First-principles data

Within WC, LuHfNO2 (space group Imma) is found to have a harmonic mean of the directional hole effective masses of 0.343 m_0.
Within LDA, monoclinic Sc2In2Al3As7 (space group Cm) (remark: doubtful: it includes the strain energy of another functional's geometry) is found to have a formation energy per atom of -0.48 eV/atom.
Within r2SCAN+D3(BJ), cubic XeF2 (space group Fm-3m) (remark: doubtful: a missing or small moment may come from starting with too little spin, or none) is found to have a formation energy per atom of 0.28 eV/atom. Experimentally, XeF2 (solid, I4/mmm) has a formation enthalpy of -39.2 kcal/mol (298 K).
XeBr2 (space group I4/mmm) was studied in r2SCAN+D4, where its volume equals 47.7 Å³ per atom.
HfPt3Zn2 (space group P4/mmm) was studied in PBEsol, where its mass density equals 16.47 g/cm^3, its mean nearest-neighbour distance equals 2.680 Å, its cell parameter a equals 2.934 Å, its unit cell dimension c equals 10.47 Å and its mean distance between the hafnium site and the 12 closest atoms equals 2.868 Å.
Within HSE06, tetragonal MnCo2Ni9 (space group P4/mmm) is found to have a theoretical band-gap energy of 0.00 eV.
PtNi2CuRu4 (space group P4mm) was studied in LDA, where its near-Fermi-level density of states (DOS, window half-width ≈ 0.2 eV) equals 1.262 states/eV per atom.
Within PBEsol, monoclinic ordered GeTe0.5S1.5 (space group C2) (+1% strain along [010], no Poisson relaxation) is found to have an electron effective mass m* of 0.57 m_0.
cubic Cs2LiCoC6N6 (space group Fm-3m) was studied in AK13, where its theoretical band-gap energy equals 4.46 eV.
Within PET-OMat-S (machine-learned potential), orthorhombic CrAs2 (space group Pnnm) (remark: not the ground state) is found to have a volume of 17.5 Å³ per atom.
Within HSE06, monoclinic Cs2KRbTe6 (space group Cm) is found to have a theoretical smallest direct gap of 1.445 eV.
Within PET-OMAD-S (machine-learned potential), orthorhombic In3B2As5 (space group Imm2) (remark: without LO-TO splitting) is found to have a highest optical phonon frequency at Γ of 588 1/cm.
trigonal La2Co2ZnCd (space group P-3m1) (lattice parameters set to La2Pd2ZnCd values) was studied in r2SCAN+rVV10, where its near-Fermi-level density of states (DOS, window half-width ≈ 0.4 eV) equals 1.164 states/eV per atom, its spin polarisation of the electronic states near the Fermi level equals -39.59 % and its maximum site-projected spin moment equals 1.686 Bohr magnetons.
monoclinic Sc2GeO5 (space group C2/c) (-2% axial strain in the [010] direction) was studied in PBEsol, where its electron effective mass m* equals 0.87 m_0.
Within OFR2, Ni (+1.5% axial strain in the [111] direction) is found to have a theoretical band-gap energy of 0.00 eV. Measurements on unstrained Ni (Fm-3m) find a band gap of 0 eV (a metal, no gap).
C4H5N3S (space group P-1) was studied in HSE03+SOC, where its electron effective mass m* equals 1.84 m_0.